Experimentally, unstrained MgSiAs2 (I-42d) has a band gap of 1.83 eV. With sX-LDA, we obtain for chalcopyrite MgSiAs2 (space group I-42d) (-2% biaxial strain in the (110) plane) a computed band gap of 1.38 eV.
With MGGAC, we obtain for Sb3Se2 (space group R-3m) an electronic density of states near the Fermi level (within about 0.2 eV) of 0.564 states/eV per atom.
Calculations on orthorhombic Mo<sub>2</sub>RhAg intermetallic (space group Pmmm) (at the lattice parameters of Mo<sub>2</sub>RhNi) with PET-OMat-S (machine-learned potential) yield a lowest ω<sub>opt</sub>(Γ) (< 0 if imaginary) of 131.8 cm^-1.
Calculations on RbKAuAs (space group Ama2) (at 6 GPa) with PBEsol (remark: without LO-TO splitting) yield an ω<sub>max</sub>(Γ) of 244 cm^-1.
With PET-MAD-S 1.6 (machine-learned potential), we obtain for Au5In (space group R32) an elastic stiffness c44 of 19.38 GPa, a polycrystalline Poisson's ratio ν (Hill average) of 0.416, a speed of sound (longitudinal, polycrystalline) of 2.797 km s⁻¹, a transverse elastic wave velocity in the polycrystal of 1.063 km s⁻¹ and a Debye temperature from elastic constants of 135.9 K.
Calculations on monoclinic nickel platinum telluride NiPtTe<sub>10</sub> (space group C2/m) with SOGGA yield an enthalpy of formation of -0.15 eV per atom.
With TASK, we obtain for rhombohedral Ag<sub>3</sub>K<sub>3</sub>AsP (space group R3m) an electron effective mass m* of 0.33 m0.
With PBE0@PBE, we obtain for trigonal Ga<sub>3</sub>P<sub>2</sub>As (space group P3m1) (under biaxial strain of -0.75% in the (0001) plane) a computed lowest direct bandgap of 2.889 eV.
With r²SCAN, we obtain for monoclinic Ga<sub>2</sub>Li<sub>2</sub>S<sub>2</sub>TeSe (space group C2) an electron effective mass m* of 0.33 m0.
Calculations on monoclinic Si<sub>3</sub>C<sub>2</sub> (space group Cm) (+1.6% biaxial strain parallel to (001), zero out-of-plane strain) with r²SCAN (remark: without LO-TO splitting) yield an ω<sub>max</sub>(Γ) of 904 cm^-1.
When SrC2 (C2/c) is measured, a = 7.045, b = 4.468, c = 7.684 Å (powder X-ray diffraction, on the paper's own axes). Calculations on SrC<sub>2</sub>-II (space group C2/c) with r²SCAN (remark: doubtful: two programs disagree under PBEsol) yield a unit-cell parameter c of 7.719 angstrom.
With AM05, we obtain for trigonal Al<sub>3</sub>BAs<sub>3</sub>Sb (space group P3m1) a V/N of 22.1 Å3/atom.
Calculations on tetragonal silver chromium bismuth bromide AgCr<sub>2</sub>BiBr<sub>8</sub> (space group I422) with HSE06 (remark: not the ground state) yield a V/N of 28.3 Å3/atom.
Calculations on monoclinic W<sub>4</sub>Nb<sub>2</sub>Ta<sub>2</sub>B<sub>3</sub>C (space group Cm) with PBEsol yield a speed of sound (longitudinal, polycrystalline) of 5.570 km s⁻¹, a transverse elastic wave velocity in the polycrystal of 2.988 km s⁻¹ and a Debye temperature from elastic constants of 418.5 K.
Calculations on tetragonal LaZr<sub>5</sub>Al<sub>4</sub> intermetallic (space group P4/mmm) with HSE06 yield a computed band gap of 0.00 eV.
Calculations on cubic potassium hafnium tantalum oxide K<sub>2</sub>HfTaO<sub>6</sub> (space group Fm-3m) with r²SCAN yield a V/N of 13.5 Å3/atom.
With PBEsol, we obtain for monoclinic Ta<sub>5</sub>Pt intermetallic (space group C2/m) (+1.5% biaxial strain parallel to (100), zero out-of-plane strain) an electronic density of states near the Fermi level (within about 0.2 eV) of 0.684 states/eV per atom, a strain energy of 11.88 meV/atom and an average in-plane stress (tensile positive) of 7.073 GPa.
With optB88-vdW, we obtain for orthorhombic scandium indium sulfide ScIn<sub>2</sub>S<sub>4</sub> (space group Imma) an electronic density of states near the Fermi level (within about 0.4 eV) of 0.419 states/eV per atom.
Calculations on triclinic HgAgCuGeS<sub>3</sub>Te (space group P1) with HSE06 yield an electron effective mass m* of 0.12 m0.
Calculations on hexagonal YbHgSn intermetallic (space group P6<sub>3</sub>mc) (+2% biaxial strain parallel to (0001), zero out-of-plane strain) with PBEsol yield a strain energy of 9.230 meV/atom and an average in-plane stress (tensile positive) of 2.829 GPa.
With r²SCAN, we obtain for monoclinic ordered Sr<sub>0.2</sub>Ca<sub>0.8</sub>O (space group C2/m) (under biaxial strain of -1.6% in the (001) plane) a computed band gap of 4.03 eV.
Calculations on tetragonal V<sub>2</sub>CuGa intermetallic (space group P4/mmm) with HSE06 yield a computed band gap of 0.00 eV.
With HSE06, we obtain for orthorhombic Cs<sub>2</sub>SiP<sub>2</sub> (space group Ibam) an enthalpy of formation of -0.55 eV per atom.
Calculations on tetragonal SnHgCuAgTe<sub>4</sub> (space group I-4) with r²SCAN yield an enthalpy of formation of -0.19 eV per atom.